{"compound": "epsilon-GaSe", "system": "Ti_Ga defect (site 1 of 2), substituted fraction x = 1/16", "method": "HSE", "remark": "doubtful", "calculated width of the largest electronic gap close to E_F [eV]": 1.362, "experiment": "undoped GaSe (P-6m2): band gap = 2.0 eV (300 K)"}